First-principles data

Compound; Symmetry; Case; Method; Remark; Result; experimental value
ordered Al0.8Ga0.2P0.6As0.4; Cm; -; HSE06; -; calculated band gap 1.92 eV; -
Pb2HgS2Cl2; C2/m; -; HSE06; -; "lattice constant a 14.23 Å; lattice constant b 4.275 Å; lattice constant c 9.060 Å; density 5.608 g/cm³; mean distance to the nearest neighbour 2.631 Å; β of the conventional cell 126.3 °"; -
AuAg2In4; C2/m; -; PBEsol+D3(BJ); -; density of states within about 0.2 eV of the Fermi level 0.394 states/eV per atom; -
Cu6SnO8; Fm-3m; at 6 GPa; optB88-vdW; -; volume 12.8 Å³/atom; -
Fe2Co3Pd4; C2/m; -; PBEsol; -; "density 10.39 g/cm³; mean distance to the nearest neighbour 2.540 Å; lattice constant a 8.221 Å; lattice constant b 3.738 Å; lattice constant c 7.789 Å; β of the conventional cell 107.5 °"; -
ordered Zn0.75Hg0.25S0.75Te0.125Se0.125; Imm2; -; PET-OMat-S (machine-learned potential); -; volume 23.3 Å³/atom; -
Gd2C; R-3m; -; PBEsol; -; "elastic constant C12 37.08 GPa; elastic constant C13 21.14 GPa; elastic constant C33 69.23 GPa; elastic constant C44 10.55 GPa; largest spin moment on one atom 7.077 μB; Poisson's ratio (Hill average) 0.297"; -
SrMgCr2O8; I-4m2; -; r2SCAN; -; volume 13.5 Å³/atom; -
NpBr3 (neptunium tribromide); P63/m; -; PBEsol+U; -; largest spin moment on one atom 4.053 μB; -
BaLaZnNbO6; P1; -; WC; doubtful: it includes the strain energy of another functional's geometry; formation energy -2.89 eV/atom; -
Nb4Mn; I4/m; -; PBEsol; -; "elastic constant C33 317.8 GPa; elastic constant C44 37.24 GPa; Poisson's ratio (Hill average) 0.392; longitudinal speed of sound in a polycrystal 5.451 km/s; transverse speed of sound in a polycrystal 2.300 km/s; elastic Debye temperature 306.7 K"; -
V5RuGe2; P-4m2; -; MACE-MPA-0 (machine-learned potential); -; bulk modulus 180 GPa; -
Sc5Ag4Cd; P4/mmm; -; r2SCAN; -; density of states within about 0.2 eV of the Fermi level 0.750 states/eV per atom; -
CrCu2; I4/mmm; -; SG4; "not the ground state; doubtful"; "density of states within about 0.2 eV of the Fermi level 0.830 states/eV per atom; mean Fermi velocity 3.455 10⁵ m/s; shear modulus (Hill average) 58.72 GPa; Young's modulus (Hill average) 160.4 GPa; elastic constant C11 378.7 GPa; elastic constant C12 76.11 GPa"; -
Cu2ZnSnS4 (CZTS); I-4; -; r2SCAN-L; doubtful: it includes the strain energy of another functional's geometry; formation energy -0.56 eV/atom; formation enthalpy -467.6 kJ/mol
Fe2S3N; C2/m; ordering with C2/m symmetry, 0% of pairs unlike; HSE06; -; magnetic moment 0.17 μB/atom; -
Hf2Ir2Co2ZnIn; P-4m2; -; LDA; -; spin polarisation near the Fermi level 30.54 %; -
NiCdF6; R-3; -; rMS-RPBEl; -; hole mass (harmonic mean over directions) 4.969 m_e; -
CdS (cadmium sulfide); R3m; -; PBEsol; -; volume 24.7 Å³/atom; CdS (F-43m): volume 24.81 Å³/atom (diffraction)
Ag3P; Pm-3m; -; MACE-MPA-0 (machine-learned potential); -; formation energy 0.24 eV/atom; -
MgBePbGeAs4; C2; -; HSE06; -; formation energy -0.21 eV/atom; -
Ca2Si3O8; C2/m; +1% biaxial strain in the (001) plane, other dimensions held; B3PW91; -; "onset of strong absorption (10 per μm) 8.000 eV; reflectance at 589 nm 6.702 %; refractive index at 589 nm 1.699; extinction coefficient at 589 nm 0.000; refractive index at 193 nm 1.869; extinction coefficient at 193 nm 0.000"; -
Te (tellurium); P41; -; vdW-DF3-opt1; -; calculated smallest direct gap 0.538 eV; Te (hexagonal, P3121): band gap 0.33 eV
Fe3As; P63/mmc; 120° spin structure; SOGGA; -; magnetic moment 0.00 μB/atom; -
Ti3Ni4Ge2Si2; Immm; +2% equibiaxial strain in (001); AM05; -; density of states within about 0.4 eV of the Fermi level 0.571 states/eV per atom; -
Mn5Ta; P-62m; -; WC; -; magnetic moment 2.60 μB/atom; -
Y6ScBN8; P2/m; -; HSE06; -; calculated smallest direct gap 1.293 eV; -
Fe5CoRh2; I4/mmm; -; HSE06; -; calculated band gap 0.00 eV; -
MgSc3Rh3Zn2; Amm2; -; r2SCAN; -; "density 6.417 g/cm³; mean distance to the nearest neighbour 2.617 Å; lattice constant a 3.686 Å; lattice constant b 12.13 Å; lattice constant c 6.929 Å; mean distance from the Sc site to its 11 nearest neighbours 2.948 Å"; -
MgNi2Al; P4/mmm; -; vdW-DF-cx; -; volume 12.8 Å³/atom; -
HfSn2PtS8; P3m1; -; r2SCAN+rVV10; -; "lattice constant a 3.620 Å; lattice constant c 23.21 Å; density 5.469 g/cm³; mean distance to the nearest neighbour 2.515 Å; shortest distance from Sn to its first shell of neighbours 2.559 Å; longest distance from Sn to its first shell of neighbours 2.561 Å"; -
ordered Mg0.25Hg0.75S; R3m; +1.5% equibiaxial strain in (11-20); HSE06; -; calculated band gap 0.86 eV; -